Computed values

ordered WS1.5Se0.5 in Pm, two-dimensional crystal, 1 layer thick by HSE06@PBE -> computed E_g (direct) 2.360 eV
Mg2AsI (11-20) surface in R3m, 8.9 Å thin film by PW91 -> computed E_g (direct) 1.432 eV
Li4OI2 in I4/mmm, two-dimensional crystal, 1 layer thick by PBEsol+D3(BJ) -> computed E_g (direct) 4.636 eV
3R-WS2 in R3m, two-dimensional crystal, 2-layer by r2SCAN+rVV10 -> computed E_g (direct) 1.971 eV; vs lab value: bulk WS2 (3R, R3m): smallest direct gap = 2.06 eV (77 K, A exciton transition energy, exciton binding not added)
SiO2 (110) surface in C2221, 4.3 Å thin film by HSE06@PBE -> computed E_g (direct) 7.466 eV; vs lab value: bulk SiO2 (P42/mnm): optical gap = 8.75 eV (single crystal, 290 K, optical absorption threshold)
HfSiC2 in P3m1, (11-20) surface, 6.7 Å film by HSE03 -> computed E_g (direct) 1.511 eV
Ga3P2As (11-20) surface in P3m1, 5.8 Å thin film by HSE06@PBE -> computed E_g (direct) 1.264 eV
Sn3STe2 (10-10) surface in P-3m1, 15.0 Å thin film by HSE03 (remark: doubtful: the step to a band edge, which was taken from another method's bands, may not hold here) -> computed E_g (direct) 0.174 eV